Simulation summary

compound  symmetry  system  method  remark  result  experiment
ordered Ba$_{0.5}$Ca$_{0.5}$ZrO$_{3}$  Imm2, No. 44  -0.75% [100] uniaxial strain  PET-OMat-S (machine-learned potential)  -  cell volume per atom 14.2 Å^3/atom  -
CaZn$_{6}$O$_{7}$  Imm2, No. 44  -  DFT (PBE)  -  m$_{e}$* 0.20 m0  -
ScGaAlN$_{3}$  P3m1, No. 156  sheared by +5.4% between the [1$\bar{1}$00] and [11$\bar{2}$0] axes  GLLB-SC  -  calculated band gap 2.71 eV  -
Pt$_{2}$Si  I4/mmm, No. 139  -  DFT (PBE)  -  a-axis length 3.968 angstrom; unit-cell edge length c 6.018 angstrom; density 14.66 g cm⁻³; average distance from each atom to its closest neighbor 2.490 angstrom; shortest Si–neighbor distance in the first coordination shell 2.490 angstrom; longest center-to-vertex distance in the Si coordination polyhedron 2.490 angstrom  a = 3.933, c = 5.91 Å, density 16.268 g/cm³ (X-ray)
ordered Ba$_{0.5}$Ca$_{0.5}$TiO$_{3}$  P4/mmm, No. 123  +2.25% [100] uniaxial strain  rigid-ion Morse (force field)  -  cell volume per atom 12.2 Å^3/atom  -
NbMo$_{3}$N$_{4}$  P2/m, No. 10  fixed HfMo$_{3}$N$_{4}$ cell  DFT (PBE)  -  calculated band gap 0.00 eV  -
Mg2SiO4  C2/m  at 7.5 GPa  PBE+D3(BJ)  doubtful: it includes the strain energy of another functional's geometry  relative enthalpy ΔH vs. the Pnma polymorph 246.3 meV per atom  -
SiS$_{2}$  P3$_{2}$21, No. 154  -  MACE-MPA-0 (machine-learned potential)  -  cell volume per atom 22.6 Å^3/atom  SiS2 (I-42d): volume 21.34 Å³/atom (diffraction)